Calculated properties

## NbMoWReSe8 (Pmm2), +1.5% biaxial strain in the (010) plane, other dimensions held
DFT-LDA results
density of states within about 0.4 eV of the Fermi level: 0.411 states/eV per atom

## ordered Hf<sub>0.5</sub>Zr<sub>1.5</sub>PbAs (P3m1, No. 156)
optB88-vdW results
remark: doubtful: it includes the strain energy of another functional's geometry
energy of formation: -0.58 eV per atom

## Tl₂RuCl₂Br₄ (C2/m)
HSE06 hybrid DFT results
net moment: 0.22 μB per atom

## Ca<sub>2</sub>CdPt<sub>4</sub>Ge<sub>3</sub> (P-4m2, No. 115)
MACE-MPA-0 (machine-learned potential) results
energy of formation: -0.73 eV per atom

## Rb2NiBr5 (I4mm)
DFT-LDA results
remark: doubtful: it includes the strain energy of another functional's geometry
energy of formation: -1.29 eV per atom

## L21 GdAg<sub>2</sub>In
r2SCAN meta-GGA results
calculated band gap: 0.00 eV

## Ni<sub>2</sub>AgSn (Amm2, No. 38)
r2SCAN meta-GGA results
reflectance at 589 nm: 50.06 %
refractive index at 589 nm: 2.232
extinction coefficient at 589 nm: 2.726
refractive index at 193 nm: 1.465
extinction coefficient at 193 nm: 1.992

## FeIr<sub>3</sub> (Pm-3m, No. 221), ε_[001] = +1.6%, uniaxial
r2SCAN meta-GGA results
calculated band gap: 0.00 eV

## CoFe<sub>6</sub>Ni<sub>7</sub> (P4/mmm, No. 123)
r2SCAN meta-GGA results
net moment: 1.67 μB per atom

## YCrCo<sub>6</sub> (P4/mmm, No. 123)
GGA-PBEsol results
remark: doubtful
lowest optical phonon at the zone centre (negative if imaginary): 90.34 cm⁻¹

## La<sub>2</sub>TiN<sub>2</sub>Se<sub>2</sub> (I4/mmm, No. 139), lattice fixed to that of La<sub>2</sub>ZrN<sub>2</sub>Se<sub>2</sub>
r2SCAN meta-GGA results
calculated band gap: 0.56 eV

## Mn<sub>6</sub>Co<sub>7</sub> (R-3m, No. 166), at a pressure of 4 GPa
r2SCAN meta-GGA results
density of states within about 0.4 eV of the Fermi level: 0.771 states/eV per atom
spin polarisation near the Fermi level: -9.47 %
largest spin moment on one atom: 3.631 μB

## Cd<sub>3</sub>In (Pm-3m, No. 221), biaxially strained by +0.8% in the (001) plane
WC results
remark: without LO-TO splitting
top optical phonon: 133 cm⁻¹

## PtIrGeSi (Pm, No. 6)
r2SCAN meta-GGA results
density of states within about 0.2 eV of the Fermi level: 0.139 states/eV per atom

## cubic PuAl<sub>3</sub>
DFT-LDA results
energy of formation: -0.37 eV per atom
experimental value: PuAl3 (9-layer polytype, R-3m): formation enthalpy = -180.7 kJ/mol (solution calorimetry)

## Sr<sub>3</sub>Al<sub>3</sub>Si<sub>2</sub>SbO<sub>14</sub> (P321, No. 150)
r2SCAN meta-GGA results
density: 4.218 g/cm³
mean distance to the nearest neighbour: 1.811 Å
lattice constant a: 8.218 Å
lattice constant c: 5.020 Å
mean distance from the Sb site to its 6 nearest neighbours: 1.978 Å

## KTcCl<sub>6</sub> (R-3m, No. 166), under +3.38% shear between [1-100] and [11-20]
r2SCAN meta-GGA results
calculated band gap: 0.00 eV

## MgHfBi (P4/nmm, No. 129)
r2SCAN meta-GGA results
density of states within about 0.2 eV of the Fermi level: 0.305 states/eV per atom
shear modulus (Hill average): 39.61 GPa
Young's modulus (Hill average): 100.1 GPa
elastic constant C11: 117.4 GPa
elastic constant C12: 54.91 GPa
elastic constant C13: 38.61 GPa

## La2IrO5 (I4/m)
MACE-MPA-0 (machine-learned potential) results
volume: 15.3 Å³ per atom

## MgAg<sub>2</sub>GeTe<sub>4</sub> (P1, No. 1)
PET-OMAD-S (machine-learned potential) results
energy of formation: -0.20 eV per atom

## Y<sub>2</sub>S<sub>2</sub>Te (I4/mmm, No. 139), lattice fixed to that of Bi<sub>2</sub>S<sub>2</sub>Te
GGA-PBEsol results
median energy of the optical transitions: 3.400 eV

## MgSc<sub>2</sub>Fe (P4/mmm, No. 123), biaxially strained by -2% in the (001) plane
r2SCAN meta-GGA results
remark: doubtful
density of states within about 0.2 eV of the Fermi level: 0.360 states/eV per atom
mean Fermi velocity: 3.653 10⁵ m/s

## Cu<sub>5</sub>Au<sub>5</sub>Sn<sub>2</sub> (P2, No. 3), at a pressure of 7.5 GPa
GGA-PBEsol results
volume: 14.8 Å³ per atom

## C12H10CuN12 (P-1), -0.75% biaxial strain in the (001) plane
r2SCAN+D4 results
net moment: 0.03 μB per atom